First-principles data

compound, space group, case, method, result, measured
tetragonal CdPb4TeSe4, I4/m, -, mBJ, electron effective mass m* 0.24 m_0, -
tetragonal SnScZn2, P4/mmm, -, SOGGA, electronic density of states near the Fermi level (within about 0.2 eV) 0.285 states/eV per atom; mean carrier speed at the Fermi energy 8.306 10⁵ m/s; Voigt–Reuss–Hill shear modulus 58.88 GPa; E_VRH 144.3 GPa; elastic tensor component C11 162.3 GPa; elastic tensor component C12 62.43 GPa, -
trigonal Ga2In2PAs3, P3m1, "+3.6% uniaxial deformation along [0001], cell otherwise fixed", PBEsol, elastic strain energy 12.81 meV/atom; tension-positive uniaxial stress 4.475 GPa, -
orthorhombic ZnBaOSe, Cmcm, -, PBEsol, electron effective mass m* 0.20 m_0, -
CsAlO2, I-42d, on the lattice of RbAlO2, HSE06, calculated minimum vertical band gap 6.795 eV, -
tetragonal ZnCdMg2O4, P4mm, -, BLYP, calculated minimum vertical band gap 1.323 eV, -
monoclinic Hg3As2I2, C2/m, under an applied pressure of 2 GPa, vdW-DF2, calculated bandgap energy 0.00 eV, -
hexagonal AuSrSb, P-6m2, -, r2SCAN, atomic volume 28.3 Å³/atom, AuSrSb (P63/mmc): volume 27.40 Å³/atom (diffraction)